Computed values

| formula | space group | case | expt. | method | remark | result |
|---|---|---|---|---|---|---|
| HfTi2NbSi8 | Amm2 | - | - | PBEsol | - | volume 14.6 Å³/atom |
| VNbO4 | Cmmm | - | - | LDA | - | volume 10.5 Å³/atom |
| Li3Mg5 | P3m1 | - | - | PBE | - | heat of formation -0.02 eV/atom |
| TiZrS2Se2 | P3m1 | - | - | r²SCAN | doubtful: it includes the strain energy of another functional's geometry | heat of formation -1.51 eV/atom |
| ferroelectric lithium metatantalate | R3c | +2.4% equibiaxial strain in (0001), other strain components zero | - | PET-OMat-S (machine-learned potential) | - | E_strained − E_unstrained 9.325 meV per atom; average in-plane stress (tensile positive) 5.337 GPa |
| ScPb2TaO6 | Amm2 | uniaxial strain ε = -1% along [001] | unstrained ScPb2TaO6 (Fm-3m): highest zone-centre phonon 830 cm⁻¹ (Raman scattering) | PBEsol | without LO-TO splitting | highest phonon wavenumber at q = 0 (without LO–TO splitting) 738 1/cm |
| CdZn3Se4 | Amm2 | - | - | PBEsol | - | heat of formation -0.58 eV/atom |
| MnFe6Pt | Cmmm | at p = 3 GPa | - | PBE | - | longest Mn–neighbour distance in the first coordination sphere 2.486 Å; relative volume variation -1.794 % |